Computed values

Calculations on an aluminum substitutional on tin in SnSi2O6 (C2) (1 in 4) with DFT (r2SCAN) yield a calculated widest band gap in the vicinity of the Fermi level of 3.926 eV and a calculated ε(lowest unoccupied) − ε(highest occupied) of 0.000 eV. Calculations on a neutral oxygen monovacancy (site 2 of 3) in magnesium diselenite (Pbcn) (32-atom cell) with PBE0 yield a calculated widest band gap in the vicinity of the Fermi level of 3.619 eV and a calculated ε(lowest unoccupied) − ε(highest occupied) of 3.619 eV. With r²SCAN+rVV10, we obtain for In2Ga2Se3Te (R3m) a calculated widest band gap in the vicinity of the Fermi level of 0.320 eV and a calculated ε(lowest unoccupied) − ε(highest occupied) of 0.320 eV. With PBE+D3(BJ), we obtain for a sulfur substitutional on chlorine in β-zirconium nitride chloride (1 in 8) a calculated widest band gap in the vicinity of the Fermi level of 1.660 eV and a calculated ε(lowest unoccupied) − ε(highest occupied) of 0.000 eV. Experimentally, undoped ZrNCl (R-3m) has a band gap of 2.5 eV.